DFT results

Q: What does DFT-PBE give for orthorhombic ZnSb(010) (slab thickness = 3.9 Å)?
A: The EA is 3.7 eV.

Task: estimate the DFT-r2SCAN result for a 2D form of WSSe (P-3m1) (2-layer slab).
Answer: EA 3.5 eV

Q: What does DFT-HSE06 give for K₄BePAs(11-20) (R3m) (slab thickness = 5.7 Å)?
A: The EA is 1.3 eV.

Q: What does DFT-PBE give for a sheet of 2H-WS2 (P63/mmc) (2 layers)?
A: The EA is 3.9 eV.
Experimentally, WS2 (R3m) has an electron affinity of 3.62 eV (film, 1 layer, inverse photoemission with UPS).

Q: What does HSE06@PBE give for alpha-quartz GeO₂(0001) (slab thickness = 11.3 Å)?
A: The EA is 4.7 eV.

Task: estimate the DFT-r2SCAN result for a 2D form of Bi₂Te₂S.
Answer: EA 4.5 eV

Q: What does DFT-PBE give for Sc₃InAlN₅(010) (Imm2) (slab thickness = 6.8 Å)?
A: The EA is 2.8 eV.

Task: estimate the DFT (LDA) result for the (11-20) surface of AgGaO2 (P3m1) (4.6 Å film).
Answer: EA 5.3 eV

Q: What does HSE06@PBE give for 2H-AlN(11-20) (slab thickness = 6.3 Å)?
A: The EA is 2.7 eV.
In experiments on AlN (P63mc), the electron affinity is 1.9 eV.

Q: What does DFT (LDA) give for Zr substituting for Hf in a sheet of SnGeHf2O6 (1 in 6) (remark: doubtful)?
A: The EA is 3.2 eV.

Task: estimate the DFT-PBE result for Ti₂CO₂(100) (I-4m2) (slab thickness = 9.8 Å).
Answer: EA 4.1 eV

Task: estimate the DFT (LDA) result for a sheet of SiC.
Answer: EA 2.8 eV

Task: estimate the DFT-PBEsol result for SnGe₃(11-20) (P3m1) (8.3 Å film with H-terminated surfaces).
Answer: EA 3.5 eV

Q: What does DFT-PBE give for Al₂NP(11-20) (R3m) (slab thickness = 10.3 Å)?
A: The EA is 4.1 eV.

Task: estimate the HSE06@PBE result for the (100) surface of MgZnO2 (Pmn21) (6.5 Å film).
Answer: EA 3.3 eV

Task: estimate the WC result for a (11-20) film of CsBiF6 (about 8 Å thick, with Cl for the outermost F).
Answer: EA 6.3 eV

Q: What does DFT-PBEsol give for NaGaTe₂(101) (I4/mcm) (slab thickness = 7.8 Å)?
A: The EA is 3.9 eV.

Task: estimate the DFT (LDA) result for AlSb(110) (F-43m) (slab thickness = 11.0 Å).
Answer: EA 4.5 eV
In experiments on the (110) surface of AlSb (F-43m), the electron affinity is 3.65 eV (single crystal, (110) face, photoelectric threshold minus gap).

Task: estimate the DFT (LDA) result for a sheet of GaS (P63mc) (2 layers).
Answer: EA 4.0 eV

Q: What does HSE06@PBE give for the (010) surface of MgPbS2 (Pmmn) (14.2 Å film)?
A: The EA is 3.0 eV.

Task: estimate the HSE06@PBE result for ZnTe(110) (F-43m) (slab thickness = 8.7 Å).
Answer: EA 3.2 eV
In experiments on ZnTe (cubic, F-43m), the electron affinity is 3.5 eV.

Q: What does DFT-r2SCAN give for the (10-10) surface of wurtzite InN (P63mc) (12.3 Å film)?
A: The EA is 4.9 eV.
In experiments on InN (P63mc), the electron affinity is 5.8 eV.

Task: estimate the DFT-r2SCAN result for a 2D form of HfSSe (P2₁/m) (2-layer slab).
Answer: EA 5.1 eV

Task: estimate the DFT-r2SCAN result for CuPt-ordered InAlP₂(11-20) (slab thickness = 4.0 Å).
Answer: EA 3.6 eV